{"compound": "Al1 C1 Sc2 Ti1", "space_group": "#123", "method": "DFT (PBEsol)", "calculated VBM–CBM gap [eV]": 0.00}
{"compound": "Hf1 Se2 Te2 Zr1", "space_group": "#164", "method": "r²SCAN-L", "DOS near EF (about ±0.2 eV) [states/eV per atom]": 0.222}
{"compound": "Fe1 Ge1 Ir1 Ti1", "space_group": "#119", "method": "DFT (PBEsol)", "lowest zone-center optical phonon frequency (negative if imaginary) [cm⁻¹]": 131.4}
{"compound": "Al2 S2 Se1", "space_group": "#44", "method": "PBEsol+D3(BJ)", "calculated smallest valence-to-conduction band gap at the same k-point [eV]": 1.145}
{"compound": "wurtzite-kesterite AZTS", "system": "+1.5% isotropic strain within the (001) plane", "method": "r2SCAN meta-GGA", "remark": "without LO-TO splitting", "highest-frequency Γ mode without LO–TO splitting [cm⁻¹]": 347}
{"compound": "K2Na2ThS4", "space_group": "C2/m", "method": "SevenNet-l3i5 (machine-learned potential)", "lowest zone-center optical phonon frequency (negative if imaginary) [cm⁻¹]": 71.30}
{"compound": "Al4 As4 Hg1 Se1", "space_group": "#160", "method": "evGW0@r²SCAN", "calculated smallest valence-to-conduction band gap at the same k-point [eV]": 2.080}
{"compound": "Ti4Co3Cu", "space_group": "Pmmm", "system": "+1.5% shear strain between [100] and [010]", "method": "MVS", "calculated VBM–CBM gap [eV]": 0.00}
{"compound": "Pd2 Sb1 Sr1", "space_group": "#166", "method": "HSE06 hybrid DFT", "E_form [eV/atom]": -0.94}
{"compound": "BaLa2Se3", "space_group": "P-3m1", "method": "DFT (PBEsol)", "electrical resistivity at 300 K [μΩ-cm]": 31.5}
{"compound": "CaNiZnAl2", "space_group": "I4mm", "system": "on the lattice of SrNiZnAl2", "method": "HISS", "calculated VBM–CBM gap [eV]": 0.00}
{"compound": "Sr2ScTaO6", "space_group": "I4/m", "method": "HISS+SOC", "calculated smallest valence-to-conduction band gap at the same k-point [eV]": 5.839}
{"compound": "C3 Si1 Sn1", "space_group": "#166", "method": "r²SCAN+rVV10", "theoretical density [g cm⁻³]": 5.079, "average nearest-neighbor distance [Å]": 1.782, "length of lattice vector a [Å]": 3.218, "lattice parameter c [Å]": 39.99, "mean bond length between the Sn site and its 4 nearest neighbours [Å]": 2.108}
{"compound": "Au5 Os1", "space_group": "#65", "method": "r2SCAN meta-GGA", "remark": "without LO-TO splitting", "highest-frequency Γ mode without LO–TO splitting [cm⁻¹]": 157}
{"compound": "Ba1 Bi2 Ca1 Zn1", "space_group": "#36", "method": "mBEEF", "remark": "doubtful: it includes the strain energy of another functional's geometry", "E_form [eV/atom]": -0.80}
{"compound": "As1 Ge2 Ti3 Zr3", "space_group": "#189", "system": "-1% isotropic strain within the (0001) plane", "method": "PBEsol+DMFT", "largest screened d-shell local moment in the paramagnetic phase [μB]": 0.106, "max. d-shell μ_inst [μB]": 1.637, "ratio of the quasiparticle effective mass to the band mass": 1.103}
{"compound": "Bi1 K2 Na1", "space_group": "#216", "system": "same cell size and shape as K2NaSb", "method": "DFT (PBEsol)", "calculated smallest valence-to-conduction band gap at the same k-point [eV]": 0.291}
{"compound": "Cr3 Mo1 Nb2", "space_group": "#166", "system": "+0.5% isotropic strain within the (0001) plane", "method": "rev-vdW-DF2", "DOS near EF (about ±0.2 eV) [states/eV per atom]": 1.276}
{"compound": "Li2ZrF6", "space_group": "P-31m", "method": "DFT (PBEsol)", "atomic volume [Å³ per atom]": 11.1, "expt.": "volume = 11.12 Å³/atom (diffraction)"}
{"compound": "VS2", "space_group": "R-3m", "system": "+1.6% biaxial strain in the (0001) plane", "method": "LDA (VWN)", "net magnetization [μB/atom]": 0.00}
{"compound": "In4Bi", "space_group": "P-3m1", "system": "-1.6% uniaxial strain along [1-100]", "method": "HSE06 hybrid DFT", "calculated VBM–CBM gap [eV]": 0.00}
{"compound": "Sb2SnSe5", "space_group": "P1", "system": "-2.4% biaxial strain in the (001) plane", "method": "rVV10", "E_strain [meV/atom]": 2.538, "direction-averaged in-plane stress σip (positive for tension) [GPa]": -0.525}
{"compound": "Ta2Nb3V", "space_group": "R-3m", "method": "HSE06 hybrid DFT", "E_form [eV/atom]": 0.02}
{"compound": "Mg6 S1 Se2 Te3", "space_group": "#6", "method": "rVV10", "calculated smallest valence-to-conduction band gap at the same k-point [eV]": 1.823}